Computed values

Compound & Symmetry & Case & Method & Remark & Result & lab value \\
\hline
cubic perovskite ZnRbF$_3$ & Pm-3m & -1% (110) biaxial strain & PBEsol & without LO-TO splitting & highest Γ-point phonon frequency 402 cm^-1 & - \\
cubic PbCsF$_3$ & Pm-3m & +1% strain applied along the [111] axis & PBE & - & atomic volume 23.2 Å^3/atom & unstrained PbCsF3 (Pm-3m): volume = 22.12 Å³/atom (diffraction) \\